First-principles data

At the r²SCAN+D3(BJ) level, LaBiO<sub>2</sub>Br<sub>2</sub> (P4mm, #99) shows a strong-absorption onset (α = 10 μm⁻¹) of 3.986 eV, a reflectance at 589 nm of 17.86 %, a real part of the complex refractive index at 589 nm of 2.464, an optical constant k at λ = 589 nm of 0.000, a real part of the complex refractive index at 193 nm of 2.221 and an optical constant k at λ = 193 nm of 1.971. At the r2SCAN meta-GGA level, the point defect V<sub>La</sub>[0] in LaMnNP (P4/nmm, #129) (32-atom cell, chemical potentials of the pure elements) shows an energy of formation of 4.53 eV. According to r2SCAN meta-GGA, the point defect Be<sub>Si</sub> in β-MoSi<sub>2</sub> (1 of 18 replaced) has a unit cell dimension a of 4.600 Å, a c of 6.488 Å, an avg. dopant–NN distance (10 neighbors) of 2.573 Å and a ΔV<sub>atom</sub>/V<sub>atom</sub> of -0.675 %. At the DFT-LDA level, Pb<sub>5</sub>CdS<sub>3</sub>Se<sub>3</sub> (Pmm2, #25) shows a theoretical E<sub>gap</sub> (HOMO-LUMO) of 0.144 eV. According to r²SCAN+rVV10, the point defect Pd<sub>Ni</sub> (site 3 of 5) in Fe<sub>4</sub>Co<sub>3</sub>Ni<sub>9</sub> (P-4m2, #115) (Pd doping level: 5.56%) has a density of states N(E) averaged over approximately E<sub>F</sub> ± 0.4 eV of 0.568 states/eV per atom, a spin polarisation near the Fermi level of -54.64 %, a M<sub>tot</sub> per cell of 46.66 μB and a largest atomic spin magnetic moment of 3.228 μB. At the BEEF-vdW level, Rh<sub>2</sub>AgAuP<sub>4</sub>O<sub>16</sub> (C2/m, #12) (remark: doubtful: it includes the strain energy of another functional's geometry) shows a ΔH<sub>mix</sub> relative to RhAgP<sub>2</sub>O<sub>8</sub> (C2/m) and RhAuP<sub>2</sub>O<sub>8</sub> (C2/m) of -0.111 meV/atom. According to MVS, CeLuGa<sub>2</sub>O<sub>6</sub> (R32, #155) has a magnetic moment of 0.10 μ_B/atom. At the r2SCAN meta-GGA level, a slab cut parallel to the (101) plane of Co<sub>2</sub>PtNi<sub>2</sub>Al<sub>5</sub> (~8 Å thick, indexed on the ordered crystal's axes, outermost Al replaced by Cu) shows a density of states N(E) averaged over approximately E<sub>F</sub> ± 0.2 eV of 0.390 states/eV per atom, a spin polarisation near the Fermi level of -5.58 % and a largest atomic spin magnetic moment of 1.833 μB. At the MACE-MPA-0 (machine-learned potential) level, Zr3Co2RhCu3Si6 (F222) shows an average volume per atom of 14.2 Å3/atom. According to r²SCAN+SOC, the point defect In<sub>Mg</sub> in MgMoRh<sub>2</sub> (P4/mmm, #123) (1 of 8 replaced) (remark: doubtful: it includes the strain energy of another functional's geometry) has a ΔE<sub>sub</sub> of -0.28 eV. As measured, undoped Ag2CdSiS4 (Pmn21) has a band gap of 2.56 eV (powder, diffuse reflectance). According to TASK, the point defect Tl<sub>Cd</sub> in wurtz-stannite Ag<sub>2</sub>CdSiS<sub>4</sub> (1 of 4 replaced) has a theoretical widest gap in the density of states around E<sub>F</sub> of 2.009 eV and a theoretical E<sub>gap</sub> (HOMO-LUMO) of 0.301 eV. According to HSE06 hybrid DFT, the (100) surface of Pd2Al (Pnma) (8.1 Å film) has a vacuum work function of 4.25 eV. According to optB86b-vdW, the point defect Bi<sub>Sn</sub> (site 3 of 3) in TiSn<sub>3</sub>S<sub>4</sub>Se<sub>4</sub> (Pm, #6) (1 of 6 replaced) has a theoretical E<sub>gap</sub> (HOMO-LUMO) of 0.000 eV. According to DFT (PBEsol), a (110) slab of La<sub>2</sub>CoPtGe<sub>4</sub> (Amm2, #38) (7.6 Å thick film) has a ⟨d<sub>NN</sub>⟩ of 2.535 Å, a vertical distance between the film's topmost and bottommost nuclei of 6.081 Å and a minimum atomic pair distance r<sub>min</sub> of 2.257 Å. According to SCAN, AuGaTe<sub>2</sub> (Ibam, #72) (remark: doubtful: it includes the strain energy of another functional's geometry) has a formation energy from the elements of -0.26 eV per atom. According to r2SCAN meta-GGA, a (11-20) slab of Th<sub>2</sub>N<sub>2</sub>S (P-3m1, #164) (12.0 Å thick film) has an ionization energy of 3.73 eV. According to r2SCAN meta-GGA, a (10-10) slab of BaLa<sub>2</sub>Se<sub>3</sub> (P-3m1, #164) (11.3 Å thick film) has a density of states N(E) averaged over approximately E<sub>F</sub> ± 0.2 eV of 0.590 states/eV per atom. Measurements on bulk CuInS2 (chalcopyrite, I-42d) find a band gap of 1.53 eV (300 K). According to N12, a (110) slab of CuInS<sub>2</sub> (Pnma, #62) (9.2 Å thick film) has a theoretical energy band gap of 0.93 eV. According to HSE06 hybrid DFT, PdAu4Al (Amm2) has a density of states N(E) averaged over approximately E<sub>F</sub> ± 0.2 eV of 0.280 states/eV per atom. According to DFT (PBEsol), Ta5NbMo6 (Immm) (remark: without LO-TO splitting) has a highest optical phonon frequency at Γ of 245 cm⁻¹. At the r2SCAN meta-GGA level, the point defect V<sub>Te</sub>[0] (site 2 of 2) in WMoS<sub>2</sub>Te<sub>2</sub> (P-3m1, #164) (calculated in a cell of 48 atoms) shows a theoretical E<sub>gap</sub> (HOMO-LUMO) of 0.000 eV. At the r²SCAN+D3(BJ)-ATM level, Tl substituting for Si in InSiTe3 (P-31m) (16.7% Tl) shows a theoretical widest gap in the density of states around E<sub>F</sub> of 0.489 eV and a theoretical E<sub>gap</sub> (HOMO-LUMO) of 0.000 eV. At the DFT (PBEsol) level, a neutral P vacancy (next to 2 Ga and 2 In) in In3GaP4 (P-4m2) (32-atom cell, from the pure elements) shows an energy of formation of 2.74 eV. According to rVV10, a 2D slab of Ti<sub>2</sub>PS<sub>2</sub> (R-3m, #166) (2-layer slab) has a cleaving energy of 0.49 J/m^2. At the LAK level, MoTlO4 (Cmmm) shows a magnetic moment of 0.17 μ_B/atom. At the rev-vdW-DF2 level, the (001) surface of Si3C (Cmcm) (10.0 Å film) shows a density of states N(E) averaged over approximately E<sub>F</sub> ± 0.2 eV of 0.267 states/eV per atom. According to rVV10, NiBi<sub>2</sub>F<sub>8</sub> (C2/m, #12) (remark: not the ground state) has a frequency of the lowest Γ-point optical mode (negative values denote imaginary frequencies) of 60.20 cm⁻¹. According to PET-OMat-S (machine-learned potential), Sc<sub>2</sub>SbBi (Pbcm, #57) (remark: without LO-TO splitting) has a highest optical phonon frequency at Γ of 254 cm⁻¹. According to r2SCAN meta-GGA, I substituting for Te (site 4 of 6) in Ge3Bi2Te6 (Cm) (1 in 18) has a density of states N(E) averaged over approximately E<sub>F</sub> ± 0.4 eV of 0.319 states/eV per atom. At the DFT (PBEsol) level, Na<sub>3</sub>FeSiCO<sub>7</sub> (P2<sub>1</sub>/m, #11) (remark: not the ground state) shows a magnetic moment of 0.38 μ_B/atom. According to r2SCAN meta-GGA, Sr<sub>2</sub>BiSbO<sub>6</sub> (R3, #146) has a Voigt–Reuss–Hill shear modulus of 40.70 GPa, a Young's modulus (Voigt–Reuss–Hill average) of 108.1 GPa, a stiffness matrix element C11 of 184.5 GPa, a stiffness matrix element C12 of 120.8 GPa, a stiffness matrix element C13 of 62.80 GPa and a stiffness matrix element C33 of 126.0 GPa. At the HISS level, Ca<sub>3</sub>Ir<sub>2</sub>B (C2/c, #15) shows a density of states N(E) averaged over approximately E<sub>F</sub> ± 0.4 eV of 0.358 states/eV per atom.